Computed values

According to PBE, defect chalcopyrite ZnGa2Se4 has a formation energy of -0.65 eV per atom.
At the MACE-MPA-0 (machine-learned potential) level, BSbO4 (space group P3121) shows a formation energy of -1.78 eV per atom.
At the SevenNet-0 (machine-learned potential) level, Sn3PbTe4 (space group Pm-3m) shows a formation energy of -0.35 eV per atom.
At the PBEsol level, NaAg2NbTe4 (space group I-42m) shows a formation energy of -0.18 eV per atom.
At the MACE-MPA-0 (machine-learned potential) level, Nb3CN2 (space group P-3m1) shows a formation energy of -0.80 eV per atom.
According to LDA, KAsTe2 (space group P4/mbm) (remark: doubtful: it includes the strain energy of another functional's geometry) has a formation energy of -0.23 eV per atom.
According to PBE, Ti4Pt3PdSi8 (space group Pm) has a formation energy of -0.49 eV per atom.
According to SevenNet-0 (machine-learned potential), a free-standing 2D crystal of SnPt2Se6 has a formation energy of -0.37 eV per atom.
At the RPBE+D3 level, InSe (space group F-43m) shows a formation energy of -0.31 eV per atom. Measurements on InSe (R3m) find a formation enthalpy of -118 kJ/mol (at 298 K).
At the vdW-DF-C09 level, Al8As7Sb (space group Pm) (remark: doubtful: it includes the strain energy of another functional's geometry) shows a formation energy of -0.42 eV per atom.
According to revTPSS, RbInCu2O4 (space group Amm2) (remark: doubtful: it includes the strain energy of another functional's geometry) has a formation energy of -0.66 eV per atom.
According to PET-OMat-S (machine-learned potential), Tl2Cu2Cl3Br3 (space group Cm) has a formation energy of -0.75 eV per atom.
According to PBEsol, MoPtSi (space group F-43m) has a formation energy of 0.06 eV per atom.
According to PBE, MnPtNi2 (space group C2/m) has a formation energy of -0.10 eV per atom.
According to PET-OMAD-S (machine-learned potential), Ge3C5 (space group P-43m) has a formation energy of 0.65 eV per atom.
According to PBE, ZrSiC2 (space group P6_3mc) has a formation energy of -0.01 eV per atom.
According to rev-vdW-DF2, SnGeO2 (space group Pnma) has a formation energy of -1.34 eV per atom.
According to r²SCAN, BaSrHfNbO6 (space group Pmmm) (remark: doubtful: it includes the strain energy of another functional's geometry) has a formation energy of -3.36 eV per atom.
At the rVV10 level, AlB5As6 (space group P-62m) shows a formation energy of 0.43 eV per atom.
According to PET-OMat-S (machine-learned potential), PdCoB2 (space group P2_1/m) has a formation energy of -0.11 eV per atom.
At the SevenNet-0 (machine-learned potential) level, Ta2Si (space group I4/mcm) shows a formation energy of -0.59 eV per atom. As measured, it has a formation enthalpy of -127 kJ/mol (298 K).
According to r²SCAN, MgHgO2 (space group P3m1) (remark: doubtful: it includes the strain energy of another functional's geometry) has a formation energy of -1.52 eV per atom.
At the PBE level, GaAlP2 (space group R3m) (R3m order with 12% unlike pairs) shows a formation energy of -0.53 eV per atom.
At the r2SCAN+rVV10 level, WReS3Te (space group P21/m) shows a formation energy of -0.52 eV per atom.
According to PBEsol, Zr3GeO8 (space group Amm2) has a formation energy of -2.99 eV per atom.
At the MACE-MPA-0+D3(BJ) (machine-learned potential) level, Ga2AlP3 (space group P3m1) shows a formation energy of -0.47 eV per atom.
At the PBE+D3+SOC level, Mg2PI (space group P3m1) shows a formation energy of -0.92 eV per atom.
At the PBE+D3(BJ) level, BiVTe4 (space group P-6m2) shows a formation energy of -0.07 eV per atom.
According to PBE, GaAlN2 (space group P3m1) (P3m1 order with 17% unlike pairs) has a formation energy of -0.94 eV per atom.
At the revPBE level, SnGeSi14 (space group P-42m) (remark: doubtful: it includes the strain energy of another functional's geometry) shows a formation energy of 0.05 eV per atom.
According to PBE, Nb2Mo3Co3 (space group Amm2) has a formation energy of 0.19 eV per atom.
At the PBE level, SiSn (space group Pmm2) shows a formation energy of 0.15 eV per atom.